First-principles data

[PBE] VWSi₄ (C2/m, no. 12): cell volume per atom = 13.3 A^3/atom
[PBEsol] Cu2InAlO4 (P-3m1), (11-20) surface, 6.1 Å film: surface energy per unit area = 0.81 J/m^2
[PBE0+D3(BJ)-ATM] ordered BiGa₀.₅Al₀.₅O₃ (R3, no. 146), Ti(Bi) center (site 1 of 2), 1 of 8 replaced: computed energy of the lowest unoccupied state relative to the highest occupied state = 3.354 eV, total spin moment per cell = 1 μB, largest atomic spin magnetic moment = 0.712 μB
[PBE] ordered W₀.₅Mo₀.₅O₂ (Cm, no. 8), 2D sheet, 2 ML: hole conductivity effective mass (directional harmonic mean) = 0.496 m_e
[rigid-ion Morse (force field)] SnO₂ (R32, no. 155): cell volume per atom = 29.0 A^3/atom [experiment: SnO2 (P42/mnm): volume = 11.92 Å³/atom (diffraction)]
[r2SCAN] post-perovskite CaIrO₃, F(O) center (5-fold site), 1 of 18 replaced: a-axis lattice constant = 3.189 Å, unit cell dimension b = 9.765 Å, unit-cell parameter c = 7.305 Å, average distance from the dopant site to its 2 nearest neighbors = 2.182 Å, ΔV_atom/V_atom = 0.558 %
[PBE] YSc₄N₅ (Immm, no. 71): a-axis lattice constant = 3.243 Å, unit cell dimension b = 4.612 Å, unit-cell parameter c = 16.26 Å
[PBE] NaCl-type SnSe(001), 12.0 Å slab: computed direct band gap = 0.508 eV [experiment: bulk SnSe (orthorhombic (GeS-type, Pnma)): smallest direct gap = 1.07 eV (single crystal, 20 K, photoreflectance)]
[PET-OMat-S (machine-learned potential)] NaCuZn2H6 (Fm-3m): cell volume per atom = 9.3 A^3/atom
[PBE+D3(BJ)] TiVS₄ (P3̄m1, no. 164), neutral Vac(V) center, referenced to the elemental phases, 24 atoms per supercell, biaxial ε∥ = -2.4% in (0001): defect formation energy = 4.97 eV
[rVV10] Bi₂In₂As₃Br₃, neutral V(Br) center (site 1 of 3) in a sheet, cell size N_atoms = 20 (remark: doubtful): work function Φ = 5.35 eV
[PBE+D2] NiClBr (R3m), sheet, 1 layer: largest atomic spin magnetic moment = 1.434 μB
[PBEsol] stishovite (SiO₂), (110)-oriented surface, 14.8 Å slab: EA = 4.10 eV [experiment: SiO2 (amorphous): electron affinity = 0.9 eV (298 K)]
[PBE] YScInN₃(110) (I4mm, no. 107), 4.7 Å slab: EA = 3.10 eV
[PBE+D3(BJ)] lonsdaleite (C) (P63/mmc), (0001) surface, 10.4 Å film, hydrogen-capped: ionization energy = 3.28 eV
[r2SCAN] MgIn₂Se₄ (R3̄m, no. 166), 2D sheet, 2 ML: hole conductivity effective mass (directional harmonic mean) = 1.276 m_e